Measurements on Cu1 Nb3 O8 (P21/c) find a smallest direct gap of 1.45 eV (powder, optical absorption edge). At the hybrid DFT (HSE06) level, Cu1 Nb3 O8 in P21/c shows a calculated smallest direct band-gap energy Eg,dir of 1.84 eV.
According to DFT (r2SCAN), Ni3GeTe2 in P63/mmc (element: Ni) has a mean Ni 2p3/2 core-level shift due to screening of -0.17 eV.
According to PBEsol, for the best-conducting or the mean polarisation, Al1 Ge1 Pt1 in Pnma (wavelength: 633, thickness: 10) has an energy of the lowest-lying plasmon mode for the most conducting or the mean polarization of 17.94 eV.
Measurements on KSCN (Pbcm) find a density of 1.886 g/cm³ (printed as relative density). According to DFT (r2SCAN), KSCN in Ima2 has a crystal density of 1.84 g cm⁻³, a decomposition energy (negative if stable) of 55 meV/atom and a cohesive energy of 4.56 eV per atom.